Computed values

DFT-LDA predicts that a neutral Ir-on-Y antisite defect in C15 YIr2 (24-atom cell) has a density of states within about 0.4 eV of the Fermi level of 0.882 states/eV per atom.
LDA+SOC gives a neutral Ag-on-Al antisite in AgAl [R-3m] (32-atom cell) a density of states within about 0.4 eV of the Fermi level of 0.339 states/eV per atom.
DFT (PBE) gives Ba2FeNbO6 [Pmm2] (remark: not the ground state) a density of states within about 0.4 eV of the Fermi level of 0.201 states/eV per atom, a spin polarisation near the Fermi level of -47.42 % and a largest spin moment on one atom of 3.454 μB.
RPBE gives fcc cobalt a density of states within about 0.4 eV of the Fermi level of 1.144 states/eV per atom, a spin polarisation near the Fermi level of -72.86 % and a largest spin moment on one atom of 1.681 μB. When Co (cubic close-packed (fcc), nanocrystalline, Fm-3m) is measured, the ordered moment is 1.8 μB (film, 21.6 nm, for Co, 300 K, SQUID magnetometry).
DFT (PBEsol) gives a vanadium atom occupying a Mo lattice site (site 2 of 3) in TaMoN2 [P3, #143] (1 in 9) a density of states within about 0.4 eV of the Fermi level of 0.487 states/eV per atom.
DFT (PBE) predicts that BaLaCuBO5 [P4bm, #100] has a density of states within about 0.4 eV of the Fermi level of 0.097 states/eV per atom.
DFT (PBEsol) gives a neutral Rh vacancy in CuRh2Se4 [I41/amd] (28-atom cell) a density of states within about 0.4 eV of the Fermi level of 0.521 states/eV per atom.
vdW-DF gives CdGa2 [P-3m1] (remark: doubtful) a density of states within about 0.4 eV of the Fermi level of 0.347 states/eV per atom.
DFT (PBEsol) gives a neutral vacancy on the Sn sublattice (next to 6 Au) in AuCuSn2 [P-6m2, #187] (32-atom cell) a density of states within about 0.4 eV of the Fermi level of 0.352 states/eV per atom.
PBE+rVV10L gives TaTiPN [I-4m2, #119] a density of states within about 0.4 eV of the Fermi level of 0.630 states/eV per atom.
DFT (PBE) predicts that a neutral H interstitial defect in HfTiC2 [R-3m, #166] (28-atom cell) has a density of states within about 0.4 eV of the Fermi level of 0.162 states/eV per atom.
PBEsol+U predicts that GdCo3Ni2 [Cmmm] (remark: not the ground state) has a density of states within about 0.4 eV of the Fermi level of 1.375 states/eV per atom, a spin polarisation near the Fermi level of -58.20 % and a largest spin moment on one atom of 6.816 μB.